DFT (PBEsol) predicts that a (110) thin film of intermetallic MgCu2In (around 11 angstroms thick, outermost copper swapped out for zinc) has a computed band gap of 0.0 eV.
PET-OMat-S (machine-learned potential) gives magnesium chromium fluoride (MgCrF6) in P312 a lowest optical phonon at the zone centre (negative if imaginary) of 140.5 cm⁻¹.
MACE-MPA-0 (machine-learned potential) gives a Zn_{Sn} center in intermetallic YRh2Sn in P4/mmm (on 1 of 8 sublattice sites) a substitution energy of 0.3 eV.
r2SCAN meta-GGA predicts that a neutral Va_{Zn} center (site 1 of 2) in intermetallic Sr2AuZn3 in Fmmm (36-site supercell) has a mean outward shift of the defect site's first shell of neighbours of 0.104 Å and a largest shift of a host atom of 0.131 Å.
HSE06 hybrid DFT predicts that intermetallic LaY2ScIn4 in R-3m has a density of states within about 0.4 eV of the Fermi level of 0.507 states/eV per atom.
r2SCAN meta-GGA predicts that BaSr3Ir2O8 in Amm2 (remark: doubtful: the cell and its end members may not have kept one structure) has an energy of mixing from Ba2IrO4 and Sr2IrO4 in the I4/mmm structure of 6.724 meV/atom.
SevenNet-l3i5 (machine-learned potential) predicts that intermetallic TiCoNiZn in F-43m has an energy of formation of -0.4 eV per atom.
r²SCAN+SOC predicts that a (110)-oriented surface of intermetallic Ti4MoIr5 in P4/mmm (8.1 Å thin film) has a computed band gap of 0.0 eV.
DFT-LDA predicts that ruthenium thallium fluoride (RuTlF6) in R-3m has a mean electron mass of 1.70 electron masses.
r2SCAN meta-GGA gives a neutral Ba_{i} center in intermetallic Ba2Sr6Au in Fm-3m (36-site supercell) a largest shift of a host atom of 1.667 Å.
DFT (PBEsol) predicts that a neutral W vacancy in V2W2CN3 in Fmm2 (24-atom cell, from the pure elements) has a defect formation energy of 3.0 eV.
TM gives barium zirconium phosphide (BaZrP2) in R-3m a density of states within about 0.2 eV of the Fermi level of 0.179 states/eV per atom and a mean Fermi velocity of 4.972 10⁵ m/s.
DFT-LDA predicts that Te substituting for Ti in 1T-TiSe2 in P-3m1 (1 in 9) has a density of states within about 0.4 eV of the Fermi level of 0.386 states/eV per atom.
DFT (PBEsol) predicts that an In_{Si} center (4-fold site) in cerium silicide (Ce2Si7) in Cmmm (on 1 of 28 sublattice sites) has a substitution energy of 1.1 eV.
HSEsol+SOC predicts that Pb5S3Se2 in C2/m has a computed smallest direct gap of 0.217 eV.
r2SCAN meta-GGA gives a (100)-oriented surface of silver thallium telluride (AgTl3Te2) in P2_1/c (9.9 Å thin film) (remark: doubtful: it includes the strain energy of another functional's geometry) a surface energy of 0.3 J/m².
vdW-DF-cx predicts that the (100) surface of MnFeGe in Pnma (12.8 Å film) has a density of states within about 0.2 eV of the Fermi level of 0.641 states/eV per atom and a spin polarisation near the Fermi level of -30.56 %.
HISS gives a (11-20)-oriented surface of magnesium cadmium zinc selenide (MgCdZnSe3) in P3m1 (4.2 Å thin film) (remark: doubtful: it includes the strain energy of another functional's geometry) a surface energy of 0.3 J/m².
r2SCAN meta-GGA gives a neutral Ge vacancy (site 2 of 4) in Ge4Bi3InTe10 in Pm (36-atom cell) a density of states within about 0.4 eV of the Fermi level of 0.267 states/eV per atom.
HSE06 hybrid DFT gives a (10-10)-oriented surface of indium selenide (In3Se) in R-3m (3.4 Å thin film) a computed band gap of 0.0 eV.
r²SCAN+SOC predicts that a Si_{As} center in Ag3AsSe4 in P-43m (on 1 of 4 sublattice sites) (remark: doubtful: it includes the strain energy of another functional's geometry) has a substitution energy of -1.4 eV.
HSE06 hybrid DFT predicts that an Ir_{Ti} center in AlB2-type titanium diboride (on 1 of 8 sublattice sites) (remark: doubtful: it includes the strain energy of another functional's geometry) has a substitution energy of 5.0 eV.
r2SCAN meta-GGA gives a (110)-oriented surface of palladium gold telluride (Pd8Au2Te) in C2/m (7.8 Å thin film) a density of states within about 0.2 eV of the Fermi level of 0.811 states/eV per atom.
r²SCAN+rVV10 gives wolframite-type iron vanadate in P2/c (remark: not the ground state) a largest spin moment on one atom of 3.921 μB. In the lab, FeVO4 (P-1) shows an ordered moment of 4.51 μB (for Fe, the largest of three sites, along the ellipse's major axis, at 2 K, by neutron diffraction).
DFT (PBEsol) predicts that Ag5Au3Al6 in Amm2 (remark: doubtful: the cell and its end members may not have kept one structure) has an energy of mixing from Au4Al3 and Ag4Al3 in the I4/mmm structure of -5.197 meV/atom.
WC gives a (110)-oriented surface of intermetallic MgScHfFe in P4mm (6.5 Å thin film) (remark: doubtful) a density of states within about 0.2 eV of the Fermi level of 0.892 states/eV per atom.
r2SCAN meta-GGA gives intermetallic TiAl4 in I4/m a density of states within about 0.4 eV of the Fermi level of 0.578 states/eV per atom.
HSE06 hybrid DFT gives a Sc_{Ag} center in AgBC4N4 (silver tetracyanoborate) in P-43m (on 1 of 4 sublattice sites) a computed widest gap near the Fermi level of 4.460 eV, a computed gap between filled and empty levels of 1.005 eV, a net spin moment of the cell of 2 μB and a largest spin moment on one atom of 0.635 μB.
BEEF-vdW predicts that a (001)-oriented surface of lanthanum tungsten nitride (La2WN4) in Fddd (13.1 Å thin film) (remark: doubtful: it includes the strain energy of another functional's geometry) has a surface energy of 1.0 J/m².
v2-sregTM gives HoVO4 in I41/amd a net moment of 0.7 μB per atom.
r2SCAN meta-GGA predicts that a neutral Ta vacancy (site 1 of 3) in Ta3Mo3C4 in P4mm (40-atom cell) has a density of states within about 0.4 eV of the Fermi level of 0.438 states/eV per atom.
rev-vdW-DF2 gives a (110) thin film of intermetallic RuPdGa2 (around 9 angstroms thick, outermost gallium swapped out for aluminum) a work function of 5.1 eV.